Task: estimate the PET-MAD-S 1.6 (machine-learned potential) result for hexagonal SrPtO3 (space group P63mc).
Answer: incompressibility 77 GPa

Q: What does rev-vdW-DF2 give for cubic Cs2RbAlCl6 (space group Fm-3m)?
A: The calculated direct gap E_g,dir is 4.528 eV.

Task: estimate the hybrid DFT (HSE06) result for ScAg (space group Cmcm) (remark: without LO-TO splitting).
Answer: highest-frequency Γ mode without LO–TO splitting 205 cm-1

Task: estimate the DFT-PBEsol result for monoclinic Pb3HgSn2S6 (space group C2/m).
Answer: arithmetic mean of the Voigt and Reuss shear moduli 22.28 GPa, VRH Young's modulus 57.51 GPa, VRH Poisson's ratio 0.290, speed of sound (longitudinal, polycrystalline) 3.273 km/s and v_t (polycrystal) 1.779 km/s

Task: estimate the DFT-PBEsol result for trigonal Ba2SeH2 (space group P-3m1) (under 8 GPa) (remark: without LO-TO splitting).
Answer: highest-frequency Γ mode without LO–TO splitting 857 cm-1

Task: estimate the DFT (r2SCAN) result for monoclinic InHOS (space group P21/m).
Answer: one-third of the trace of the high-frequency dielectric tensor 4.382 and direction-averaged n(0) 2.093

Task: estimate the PET-MAD-S 1.6 (machine-learned potential) result for Fr2NaBiH2F4 (space group I4/mmm) (remark: without LO-TO splitting).
Answer: highest-frequency Γ mode without LO–TO splitting 1230 cm-1

Task: estimate the r²SCAN+D3(BJ) result for trigonal Hf2PtS6 (space group P-3m1).
Answer: harmonic mean of the directional hole effective masses 0.997 m_0

Task: estimate the GW (G0W0 from r²SCAN) result for monoclinic SnGe2Te6 (space group C2/c).
Answer: calculated energy band gap 1.23 eV

Task: estimate the PET-OMAD-S (machine-learned potential) result for Mo (space group Im-3m).
Answer: cell volume per atom 15.3 Å³ per atom
As measured, it has a volume of 15.57 Å³/atom (diffraction).

Task: estimate the DFT-PBEsol result for rhombohedral CuAlF6 (space group R-3).
Answer: incompressibility 50 GPa

Task: estimate the DFT (r2SCAN) result for monoclinic Sn2Si3Ge3 (space group Cm).
Answer: cell volume per atom 24.5 Å³ per atom

Q: What does SCAN+rVV10 give for trigonal HfSnS3Te (space group P3m1)?
A: The cell volume per atom is 24.8 Å³ per atom.

Task: estimate the DFT-PBEsol result for orthorhombic Cr2PdNi3P3 (space group Amm2).
Answer: formation energy per atom -0.58 eV per atom

Q: What does r²SCAN+SOC give for hexagonal LuPtP (space group P-6m2)?
A: The density of states N(E) averaged over approximately E_F ± 0.2 eV is 0.333 states/eV per atom and the ⟨v_F⟩ is 6.290 10⁵ m/s.

Q: What does N12 give for tetragonal CdHg3Te4 (space group P-4m2)?
A: The lowest zone-center optical phonon frequency (negative if imaginary) is 22.56 cm-1.

Task: estimate the vdW-DF-cx result for thortveitite-type indium disilicate (uniaxial [001] strain of +2%).
Answer: strain energy 2.009 meV/atom and longitudinal stress in uniaxial tension (+) or compression (−) 2.697 GPa

Q: What does evGW0@r²SCAN give for Mg2AsP7 (space group P1)?
A: The calculated energy band gap is 1.06 eV.

Task: estimate the DFT (r2SCAN) result for NaAgGa2Te4 (space group I-4) (-2.25% biaxial strain in the (001) plane).
Answer: cell volume per atom 32.1 Å³ per atom

Task: estimate the hybrid DFT (HSE06) result for rhombohedral HgCd4Se2Te3 (space group R3m).
Answer: calculated energy band gap 0.73 eV

Q: What does PET-OMAD-S (machine-learned potential) give for tetragonal Y2NBi (space group P4/nmm) (+2% (110) biaxial strain)?
A: The strain energy is 9.489 meV/atom and the mean in-plane stress σ_∥ (positive = tensile) is 3.190 GPa.

Q: What does DFT (r2SCAN) give for GdIr2Ga2 (space group I4/mmm)?
A: The C13 is 110.2 GPa, the C33 is 219.5 GPa, the C44 is 55.06 GPa, the largest local magnetic moment (spin contribution) is 7.157 Bohr magnetons, the VRH Poisson's ratio is 0.319 and the speed of sound (longitudinal, polycrystalline) is 4.220 km/s.

Task: estimate the LC-ωPBE result for monoclinic Cd3Zn3S2Te4 (space group Cm).
Answer: calculated energy band gap 5.92 eV

Q: What does DFT (r2SCAN) give for orthorhombic MgHg2S3 (space group Cmc21)?
A: The D_calc is 5.814 g/cm^3, the average nearest-neighbor distance ⟨d_NN⟩ is 2.486 Å, the lattice parameter a is 12.36 Å, the unit cell dimension b is 7.144 Å, the lattice constant c is 6.747 Å and the average distance from the S site to its 4 nearest neighbors is 2.528 Å.

Q: What does DFT (LDA) give for tetragonal WPt3In2 (space group P4/mmm)?
A: The density of states N(E) averaged over approximately E_F ± 0.2 eV is 0.589 states/eV per atom.

Task: estimate the mTASK result for trigonal Tl3Ga3S3Te2Se (space group P31m).
Answer: calculated energy band gap 0.35 eV

Q: What does PET-MAD-S 1.6+D3(BJ) (machine-learned potential) give for triclinic Cu2AlInSeSTe2 (space group P1)?
A: The arithmetic mean of the Voigt and Reuss shear moduli is 23.63 GPa, the VRH Young's modulus is 62.72 GPa, the highest phonon frequency at q = 0 for the cell used in the calculation is 385.9 cm-1, the mixing energy relative to Cu2Al2SeSTe2 and Cu2In2SeSTe2 in the C2 structure is 3.454 meV/atom, the VRH Poisson's ratio is 0.327 and the speed of sound (longitudinal, polycrystalline) is 4.129 km/s.

Task: estimate the PET-MAD-S 1.6 (machine-learned potential) result for cubic barium hexafluorostannate (space group Fm-3m) (+1.6% (001) biaxial strain).
Answer: cell volume per atom 24.7 Å³ per atom

Q: What does DFT (r2SCAN) give for tetragonal Mg2Zr2Zn (space group I4/mmm)?
A: The lattice parameter a is 3.167 Å, the lattice constant c is 20.52 Å, the D_calc is 4.783 g/cm^3 and the average nearest-neighbor distance ⟨d_NN⟩ is 2.975 Å.

Q: What does SevenNet-l3i5 (machine-learned potential) give for tetragonal PdAuMg (space group I4mm)?
A: The formation energy per atom is -0.54 eV per atom.

Task: estimate the DFT-PBEsol result for hexagonal CrRh2 (space group P63/mmc) (+2% (11-20) biaxial strain).
Answer: density of states N(E) averaged over approximately E_F ± 0.2 eV 0.826 states/eV per atom, strain energy 17.97 meV/atom and mean in-plane stress σ_∥ (positive = tensile) 10.82 GPa

Task: estimate the DFT-PBEsol result for orthorhombic InGaB2N4 (space group Amm2).
Answer: D_calc 5.921 g/cm^3, average nearest-neighbor distance ⟨d_NN⟩ 1.724 Å, lattice parameter a 2.867 Å, unit cell dimension b 5.779 Å, lattice constant c 8.875 Å and mean distance between the N site and its first-shell neighbors 1.716 Å